Computed values

RbAu5 (P6/mmm); r2SCAN+D3(BJ); volume 21.6 Å³/atom; vs experimental value: volume = 21.30 Å³/atom (diffraction)
InGaSeTe, two-dimensional (2D) nanosheet; PBEsol; calculated smallest direct gap 1.781 eV
lithium aluminide (LiAl) (Fd-3m), lattice fixed to that of LiGa; SevenNet-l3i5 (machine-learned potential) (remark: without LO-TO splitting); top optical phonon 400 cm-1
SnPt2S2Te3Se, two-dimensional (2D) nanosheet, uniaxial strain εxx = -2.4%, x ∥ shortest lattice vector; vdW-DF-cx; hole mass (harmonic mean over directions) 0.572 m_e
GeSi2O6 (C222), (100)-plane biaxial strain: -1%; r2SCAN; calculated band gap 5.16 eV
AlN (Pa-3); MACE-MPA-0 (machine-learned potential); energy of formation -1.09 eV/atom; vs experimental value: AlN (P63mc): formation enthalpy = -318 kJ/mol (298.15 K)
BaSrNiO3 (Imm2); PBE; net moment 0.02 μB/atom
Mo4S6TeSe, two-dimensional (2D) nanosheet; PBEsol (remark: doubtful); electron affinity 4.43 eV
Mo2SSe3, two-dimensional (2D) nanosheet, in-plane εxx = εyy = -0.8%; r2SCAN; calculated band gap 1.66 eV
RuNi (R-3m), +2% biaxial strain in the (0001) plane; LAK; density of states within about 0.2 eV of the Fermi level 1.210 states/eV per atom; mean Fermi velocity 4.103 10⁵ m/s; energy relative to the unstrained cell 15.91 meV/atom; mean in-plane stress, positive in tension 9.260 GPa
Ga2Sb2S3Te3, two-dimensional (2D) nanosheet, lattice fixed to that of Sc2Sb2S3Te3; PBE (remark: doubtful); electron affinity 4.61 eV
PtP2SnSe6 (C2), +0.5% [001] uniaxial strain; rev-vdW-DF2; lattice constant a 6.642 Å; lattice constant b 11.56 Å; lattice constant c 7.073 Å; density 5.373 g/cm³; mean distance to the nearest neighbour 2.306 Å; shortest distance from Sn to its first shell of neighbours 2.858 Å